formula, symmetry, system, experiment, method, result
Mo2NiRu (110) surface, I4/mmm, nonmagnetic calculation, -, DFT (r2SCAN), specific surface energy 3.06 J/m²
rocksalt CTa, Fm-3m, "face: (1 1 1), rich: C", -, DFT (PBEsol), E_surf of the energetically preferred (111) termination in the C-rich limit 3.38 J/m²; work function of the most stable (111) termination in the C-rich limit 4.80 eV
LuPd2Sn, Fm-3m, -, -, DFT (r2SCAN), ρ_calc 11.36 g/cm^3; decomposition energy ΔE_d (compound minus competing phases) -42 meV per atom; crystal binding energy relative to isolated atoms 4.84 eV per atom; N(E_F) 0.40 per eV per atom
Li3O4P, I-42m, -, "Li3O4P (Pnma): optical gap 8.37 eV (single crystal, 78 K, optical absorption edge at K = 100 cm-1)", hybrid DFT (HSE06), calculated bandgap 8.00 eV